Computed values

* TiBO$_{3}$ [C2/c]: r2SCAN+U atomic volume 9.5 Å^3/atom [experiment: TiBO3 (R-3c): volume 9.42 Å³/atom (diffraction)]
* LaTaC2 [R-3m]: r2SCAN+rVV10 bulk elastic modulus 192 GPa
* Pd$_{3}$Tl [Pmm2]: r²SCAN calculated VBM–CBM gap 0.00 eV
* Be$_{2}$TeSe [R3m]: HSE06+D3 enthalpy of formation -0.64 eV atom⁻¹
* CdBrCl [Pnma]: r2SCAN+rVV10 net magnetization 0.00 Bohr magnetons per atom
* Zr$_{3}$Ta$_{6}$C$_{7}$ [P$\bar{3}$1m]: r²SCAN enthalpy of formation -0.80 eV atom⁻¹
* Ta2Mo16H3Te24 [P-1]: r²SCAN D$_{calc}$ 7.37 g/cc, E$_{hull}$ (compound itself excluded from the hull) 18 meV/atom, cohesive energy E$_{c}$ 4.03 eV atom⁻¹, N(E$_{F}$) 0.39 per eV per atom
* LiCu$_{3}$Ti$_{4}$O$_{12}$ [Im$\bar{3}$]: r²SCAN atomic volume 9.9 Å^3/atom